DFT results

As measured, unstrained ZrO2 (P42/nmc) has a = 3.599, c = 5.159 Å (powder X-ray diffraction). As measured, unstrained ZrO2 (tetragonal, P42/nmc) has a density of 6.1 g/cm³. When tetragonal zirconia (-1% biaxial strain in the (110) plane) is calculated with PBEsol, the lattice parameter along the a axis is 3.576 angstrom, the c is 5.124 angstrom, the calculated density is 6.244 g/cm3, the mean nearest-neighbor separation is 2.078 angstrom, the shortest Zr–neighbor distance in the first coordination shell is 2.078 angstrom and the maximum first-shell Zr–neighbour separation r_max is 2.078 angstrom.

When trigonal WNbSe2Te2 in No. 156 is calculated with rev-vdW-DF2, the lattice parameter along the a axis is 3.495 angstrom, the c is 26.96 angstrom, the calculated density is 8.033 g/cm3, the mean nearest-neighbor separation is 2.661 angstrom, the shortest Se–neighbor distance in the first coordination shell is 2.570 angstrom and the maximum first-shell Se–neighbour separation r_max is 2.618 angstrom.

As measured, Cu2ZnSnSe4 (I-42m) has a = 5.681, c = 11.34 Å (stannite, 300 K) and a density of 5.675 g/cm³ (stannite, 300 K, X-ray). We ran PBEsol on Cu2ZnSnSe4 in I-42m and found that its lattice parameter along the a axis is 5.665 angstrom, its c is 11.33 angstrom, its calculated density is 5.727 g/cm3, its mean nearest-neighbor separation is 2.422 angstrom, its shortest Se–neighbor distance in the first coordination shell is 2.387 angstrom and its maximum first-shell Se–neighbour separation r_max is 2.590 angstrom.

When tetragonal MgLaLuO4 in No. 107 is calculated with r2SCAN, the lattice parameter along the a axis is 3.815 angstrom, the c is 12.07 angstrom, the calculated density is 7.602 g/cm3, the mean nearest-neighbor separation is 2.054 angstrom, the shortest O–neighbor distance in the first coordination shell is 1.908 angstrom and the maximum first-shell O–neighbour separation r_max is 2.330 angstrom.

In the lab, Ni (Fm-3m) shows a = 3.524 Å (fcc) and a density of 8.91 g/cm³ (300 K, bulk). We ran PBE on fcc nickel and found that its lattice parameter along the a axis is 3.517 angstrom, its calculated density is 8.963 g/cm3 and its mean nearest-neighbor separation is 2.487 angstrom.

We ran PBE+D3(BJ) on monoclinic CdSbTe3 in No. 12 and found that its lattice parameter along the a axis is 7.170 angstrom, its unit-cell edge length b is 12.46 angstrom, its c is 7.691 angstrom, its calculated density is 6.261 g/cm3, its mean nearest-neighbor separation is 2.788 angstrom and its cell angle beta (conventional cell) is 107.7 deg.

When Ag2CoVO4 in P2/c is calculated with PBE+U, the lattice parameter along the a axis is 6.523 angstrom, the unit-cell edge length b is 6.083 angstrom, the c is 5.298 angstrom and the cell angle beta (conventional cell) is 105.6 deg.

When trigonal NiMoAl10 in No. 149 (-1.5% biaxial strain in the (0001) plane) is calculated with PBE, the lattice parameter along the a axis is 4.803 angstrom, the c is 9.063 angstrom, the calculated density is 3.893 g/cm3, the mean nearest-neighbor separation is 2.749 angstrom, the shortest Ni–neighbor distance in the first coordination shell is 2.749 angstrom and the maximum first-shell Ni–neighbour separation r_max is 2.773 angstrom.

We ran PBE on cubic BST50 in No. 225 and found that its lattice parameter along the a axis is 7.979 angstrom, its calculated density is 5.449 g/cm3, its mean nearest-neighbor separation is 2.160 angstrom, its shortest Sr–neighbor distance in the first coordination shell is 2.821 angstrom and its maximum first-shell Sr–neighbour separation r_max is 2.821 angstrom.

When tetragonal lead indium niobate in No. 123 is calculated with PBEsol, the lattice parameter along the a axis is 4.077 angstrom, the c is 8.227 angstrom, the calculated density is 8.721 g/cm3 and the mean nearest-neighbor separation is 2.149 angstrom.

We ran PBEsol on tetragonal HfZrGe2O8 in No. 89 and found that its lattice parameter along the a axis is 5.098 angstrom, its c is 4.692 angstrom, its calculated density is 7.394 g/cm3, its mean nearest-neighbor separation is 1.859 angstrom, its shortest Ge–neighbor distance in the first coordination shell is 1.793 angstrom and its maximum first-shell Ge–neighbour separation r_max is 1.793 angstrom.

When MgZn3O4 in P3m1 is calculated with r2SCAN, the lattice parameter along the a axis is 3.251 angstrom, the c is 10.37 angstrom, the calculated density is 4.978 g/cm3, the mean nearest-neighbor separation is 1.973 angstrom, the shortest Zn–neighbor distance in the first coordination shell is 1.974 angstrom and the maximum first-shell Zn–neighbour separation r_max is 1.988 angstrom.

When orthorhombic W2MoSi6 in No. 21 (+0.75% uniaxial strain along [100]) is calculated with PBEsol, the lattice parameter along the a axis is 4.614 angstrom, the unit-cell edge length b is 7.935 angstrom, the c is 6.584 angstrom, the calculated density is 8.710 g/cm3, the mean nearest-neighbor separation is 2.558 angstrom and the shortest Mo–neighbor distance in the first coordination shell is 2.565 angstrom.

We ran PBE on rhombohedral SrPbTiSnO6 in No. 160 (+1.5% uniaxial strain along [0001]) and found that its lattice parameter along the a axis is 5.682 angstrom, its c is 14.28 angstrom, its calculated density is 6.955 g/cm3, its mean nearest-neighbor separation is 2.132 angstrom, its shortest Sr–neighbor distance in the first coordination shell is 2.803 angstrom and its maximum first-shell Sr–neighbour separation r_max is 2.978 angstrom.

Experiment gives unstrained Ge3N4 (P63/m) a = 8.032 Å (powder diffraction). Experiment gives unstrained Ge3N4 (rhombohedral, R-3) a density of 5.29 g/cm³ (X-ray). We ran PBE on phenacite-type germanium nitride (+2% biaxial strain in the (0001) plane) and found that its lattice parameter along the a axis is 8.292 angstrom, its c is 3.090 angstrom, its calculated density is 4.944 g/cm3, its mean nearest-neighbor separation is 1.867 angstrom, its shortest Ge–neighbor distance in the first coordination shell is 1.865 angstrom and its maximum first-shell Ge–neighbour separation r_max is 1.891 angstrom.

Experiment gives unstrained RuSi (FeSi type, P213) a = 4.703 Å. Experiment gives unstrained RuSi (cubic, T^4, P213) a density of 8.3 g/cm³. When FeSi-type RuSi in P213 (+3% uniaxial strain along [111]) is calculated with PBE, the lattice parameter along the a axis is 4.761 angstrom, the calculated density is 7.956 g/cm3, the mean nearest-neighbor separation is 2.397 angstrom, the shortest Ru–neighbor distance in the first coordination shell is 2.387 angstrom, the maximum first-shell Ru–neighbour separation r_max is 2.972 angstrom and the average Poisson strain is -0.667 %.

We ran PBE on trigonal Lu2ScIn9 in No. 164 (-1.6% biaxial strain in the (11-20) plane) and found that its lattice parameter along the a axis is 6.420 angstrom, its c is 7.872 angstrom, its calculated density is 8.315 g/cm3, its mean nearest-neighbor separation is 3.189 angstrom, its shortest In–neighbor distance in the first coordination shell is 3.173 angstrom and its maximum first-shell In–neighbour separation r_max is 3.311 angstrom.

We ran PBE+D3(BJ) on trigonal Ti2Pt3Se10 in No. 164 and found that its lattice parameter along the a axis is 3.675 angstrom, its c is 26.38 angstrom, its calculated density is 7.917 g/cm3, its mean nearest-neighbor separation is 2.535 angstrom, its shortest Ti–neighbor distance in the first coordination shell is 2.577 angstrom and its maximum first-shell Ti–neighbour separation r_max is 2.592 angstrom.

In the lab, Cr3C (Pnma) shows a = 5.12, b = 6.8, c = 4.58 Å (on the paper's own axes). We ran r2SCAN on Cr3C in Pnma and found that its lattice parameter along the a axis is 5.196 angstrom, its unit-cell edge length b is 6.565 angstrom, its c is 4.478 angstrom, its calculated density is 7.305 g/cm3 and its mean nearest-neighbor separation is 2.031 angstrom.

Experiment gives Sr4Ti3O10 (I4/mmm) a = 3.9 Å (Ruddlesden-Popper n=3). When Sr4Ti3O10 in I4/mmm is calculated with PBE, the lattice parameter along the a axis is 3.935 angstrom, the c is 28.33 angstrom, the calculated density is 4.951 g/cm3 and the mean nearest-neighbor separation is 2.121 angstrom.

When rhombohedral Hf2W3N5 in No. 166 is calculated with PBEsol, the lattice parameter along the a axis is 3.208 angstrom, the c is 35.51 angstrom, the calculated density is 15.40 g/cm3 and the mean nearest-neighbor separation is 2.184 angstrom.

In the lab, PdCu3 (Pm-3m) shows a = 3.722 Å (L1_2). When Cu3Au-type PdCu3 is calculated with PBE, the lattice parameter along the a axis is 3.729 angstrom, the calculated density is 9.513 g/cm3 and the mean nearest-neighbor separation is 2.637 angstrom.

We ran PBE+D3(BJ) on NbWMo2Se8 in Imm2 and found that its lattice parameter along the a axis is 3.318 angstrom, its unit-cell edge length b is 25.23 angstrom, its c is 5.745 angstrom, its calculated density is 7.598 g/cm3, its mean nearest-neighbor separation is 2.538 angstrom and its shortest Se–neighbor distance in the first coordination shell is 2.532 angstrom.

When orthorhombic TiTaSi4 in No. 22 (+4.5% uniaxial strain along [100]) is calculated with r2SCAN, the lattice parameter along the a axis is 5.003 angstrom, the unit-cell edge length b is 8.288 angstrom, the c is 8.498 angstrom, the calculated density is 6.431 g/cm3, the mean nearest-neighbor separation is 2.544 angstrom and the shortest Ta–neighbor distance in the first coordination shell is 2.589 angstrom.

We ran r2SCAN on monoclinic ordered Hf0.125Ti0.875Si in No. 6 and found that its lattice parameter along the a axis is 5.027 angstrom, its unit-cell edge length b is 3.646 angstrom, its c is 13.12 angstrom, its calculated density is 5.096 g/cm3, its mean nearest-neighbor separation is 2.488 angstrom and its cell angle beta (conventional cell) is 90.25 deg.

As measured, In (face-centred tetragonal, I4/mmm) has a density of 7.3 g/cm³ (293 K). When bcc indium is calculated with PBEsol, the lattice parameter along the a axis is 3.721 angstrom, the calculated density is 7.401 g/cm3 and the mean nearest-neighbor separation is 3.222 angstrom.

When monoclinic ZnSiS3 in No. 9 (+3% uniaxial strain along [001]) is calculated with PBEsol, the lattice parameter along the a axis is 6.215 angstrom, the unit-cell edge length b is 10.95 angstrom, the c is 6.238 angstrom, the calculated density is 3.062 g/cm3, the mean nearest-neighbor separation is 2.140 angstrom and the shortest S–neighbor distance in the first coordination shell is 2.049 angstrom.

In the lab, Sb2Te3 (tetradymite, R-3m) shows a density of 6.44 g/cm³. We ran r2SCAN+D3(BJ) on monoclinic antimony telluride in No. 12 and found that its lattice parameter along the a axis is 15.44 angstrom, its unit-cell edge length b is 4.243 angstrom, its c is 10.20 angstrom, its calculated density is 6.258 g/cm3, its mean nearest-neighbor separation is 2.846 angstrom and its cell angle beta (conventional cell) is 95.55 deg.

When orthorhombic CdHg2Te3 in No. 44 (-1.2% biaxial strain in the (001) plane) is calculated with PBEsol, the lattice parameter along the a axis is 4.555 angstrom, the unit-cell edge length b is 13.64 angstrom, the c is 6.606 angstrom, the calculated density is 7.251 g/cm3, the mean nearest-neighbor separation is 2.809 angstrom and the shortest Cd–neighbor distance in the first coordination shell is 2.806 angstrom.

We ran r2SCAN on tetragonal Zr2AsN2 in No. 139 (at 2 GPa) and found that its lattice parameter along the a axis is 3.655 angstrom, its c is 12.11 angstrom, its calculated density is 5.861 g/cm3 and its mean nearest-neighbor separation is 2.330 angstrom.

We ran PBE+D3(BJ) on orthorhombic TaMo3Se8 in No. 44 (-1% biaxial strain in the (010) plane) and found that its lattice parameter along the a axis is 3.285 angstrom, its unit-cell edge length b is 25.31 angstrom, its c is 5.694 angstrom, its calculated density is 7.720 g/cm3, its mean nearest-neighbor separation is 2.534 angstrom and its shortest Ta–neighbor distance in the first coordination shell is 2.560 angstrom.

When tetragonal CuAgIn5Sn in No. 99 is calculated with r2SCAN, the lattice parameter along the a axis is 3.190 angstrom, the c is 17.89 angstrom, the calculated density is 7.880 g/cm3, the mean nearest-neighbor separation is 2.993 angstrom, the shortest Cu–neighbor distance in the first coordination shell is 2.823 angstrom and the maximum first-shell Cu–neighbour separation r_max is 2.826 angstrom.